{"compound": "rhombohedral Al₂B₃N₅", "space_group": "R3m", "system": "at 5 GPa", "method": "DFT-PBEsol", "atomic volume [Å3/atom]": 8}
{"compound": "monoclinic PtHgCl₆", "space_group": "C2/m", "system": "+1.5% uniaxial strain along [001]", "method": "vdW-DF", "atomic volume [Å3/atom]": 27}
{"compound": "cubic Zn₂AuRu", "space_group": "Fm3̄m", "system": "on the lattice of RuCuZn2", "method": "DFT (r2SCAN)", "mean distance to the closest neighbouring atom [Å]": 2.557, "average distance from the Au site to its 8 nearest neighbors [Å]": 2.557}
{"compound": "tetragonal Hf₃Si₂", "space_group": "P4/mbm", "system": "-3% biaxial strain in the (110) plane, other dimensions held", "method": "OFR2", "computed energy band gap [eV]": 0.0}
{"compound": "Sn2CuIn", "space_group": "P4/mmm", "method": "DFT (LDA)", "remark": "doubtful: it includes the strain energy of another functional's geometry", "E_form [eV atom⁻¹]": 0.2}
{"compound": "hexagonal Sc₂SbSe", "space_group": "P6̄m2", "method": "rSCAN", "E_form [eV atom⁻¹]": -1.5}
{"compound": "monoclinic Ta₂SrS₄O₂", "space_group": "C2", "method": "DFT (r2SCAN)", "atomic volume [Å3/atom]": 21}
{"compound": "YGa2Cu3O6", "space_group": "C2/m", "method": "hybrid DFT (HSE06)", "computed energy band gap [eV]": 2.7}
{"compound": "monoclinic Pb₆STe₅", "space_group": "C2/m", "method": "r²SCAN50", "computed direct band gap [eV]": 2.684}
{"compound": "monoclinic Sb₄S₅Te", "space_group": "C2/m", "method": "PET-OMAD-S (machine-learned potential)", "atomic volume [Å3/atom]": 33}
{"compound": "L12 Ni₃Si", "system": "+2.25% shear strain between [110] and [001]", "method": "HSE12s", "electronic DOS in a window of about ±0.2 eV centered on the Fermi energy [states/eV per atom]": 0.368, "average Fermi velocity [10⁵ m/s]": 2.028, "strain energy per atom [meV/atom]": 2.162, "τ_shear [GPa]": 2.967}
{"compound": "orthorhombic CuPdCo", "space_group": "Imm2", "method": "MACE-MPA-0 (machine-learned potential)", "remark": "without LO-TO splitting", "highest phonon wavenumber at q = 0 (without LO–TO splitting) [1/cm]": 191}
{"compound": "rhombohedral Zn₃Mg₂Se₄Te", "space_group": "R3m", "system": "-1.2% uniaxial strain along [1-100]", "method": "SevenNet-l3i5 (machine-learned potential)", "strain energy per atom [meV/atom]": 0.574, "σ_uniaxial (tensile > 0) [GPa]": -0.573}
{"compound": "monoclinic Al₃GaN₄", "space_group": "Cm", "method": "DFT (r2SCAN)", "computed energy band gap [eV]": 4.1, "experimental value": "Al0.75Ga0.25N (alloy, wurtzite, P63mc): band gap = 5.25 eV (film, 300 K, deep-UV photoluminescence)"}
{"compound": "tetragonal HgNa₂SiSe₄", "space_group": "I4̄2m", "method": "r²SCAN+SOC", "computed energy band gap [eV]": 1.8}
{"compound": "rhombohedral Sn₃NO₄F₃", "space_group": "R3", "method": "hybrid DFT (HSE06)", "computed energy band gap [eV]": 2.7}